Computed values

With LDA+U, we obtain for CdMg₂Te₄Zn (P4̄m2) a volume per atom of 31.1 Å³/atom.

Calculations on AgBiSn (F4̄3m) with PET-OMAD-S (machine-learned potential) yield a volume per atom of 26.6 Å³/atom.

Calculations on HfTe₆TiZr (P312) with r2SCAN+D3(BJ) yield a volume per atom of 29.5 Å³/atom.

Calculations on Al₃O₆P₂Sc₃ (C2/m) with MACE-MPA-0 (machine-learned potential) yield a volume per atom of 12.9 Å³/atom.

With PBEsol, we obtain for Si₃Sn (Pmmn) a volume per atom of 23.2 Å³/atom.

Calculations on Al₄Ba₂Ga₃InLa₂ (I4mm) with PBEsol+D3 yield a volume per atom of 25.3 Å³/atom.

With HSE06, we obtain for ScZnZr₂ (I4̄m2) a volume per atom of 20.9 Å³/atom.

With LDA, we obtain for Ga5P3As2 (Cm) (at 3 GPa) a volume per atom of 20.1 Å³/atom.

Calculations on B1 scandium nitride with TPSS yield a volume per atom of 11.5 Å³/atom. As measured, it has a volume of 11.46 Å³/atom (diffraction).

With AM05, we obtain for RhZr₃ (Pm3̄n) a volume per atom of 19.2 Å³/atom.

With PBEsol, we obtain for N₂SSc₄Sn (P6̄m2) a volume per atom of 15.2 Å³/atom.

Calculations on Sn3SeS (Cmcm) with PBEsol yield a volume per atom of 25.2 Å³/atom.